DFT results

- WIr2 [C2/m]: HISS volume 14.4 Å³ per atom
- C3H5N9 [P-1]: r2SCAN+D3(BJ)-ATM volume 9.7 Å³ per atom [observed: volume = 9.92 Å³/atom (150 K, diffraction)]
- YCu [Cmcm]: GGA-PBEsol volume 20.7 Å³ per atom
- Ge6Si5C5 [Cm, monoclinic]: SevenNet-0 (machine-learned potential) volume 14.7 Å³ per atom
- Mg6SnO8 [Fm-3m]: MACE-MPA-0 (machine-learned potential) volume 10.9 Å³ per atom
- Cu5Co7 [P3m1]: GGA-PBEsol volume 10.8 Å³ per atom
- ScPd5As [P4/mmm, tetragonal]: GGA-PBEsol volume 15.7 Å³ per atom
- Na2CdSiSe4 [I-42m, tetragonal]: GGA-PBEsol volume 27.7 Å³ per atom
- Nb2Cu [P6_3/mmc, hexagonal], P = 5 GPa: r²SCAN volume 15.5 Å³ per atom
- MoZn4Cd2 [I4/mmm, tetragonal]: MACE-MPA-0 (machine-learned potential) volume 18.1 Å³ per atom
- Ti2InN [P63/mmc], +3% biaxial strain in the (0001) plane: PET-OMAD-S (machine-learned potential) volume 14.5 Å³ per atom
- TiWS3Se [R3m, rhombohedral]: r2SCAN+D3(BJ) volume 19.0 Å³ per atom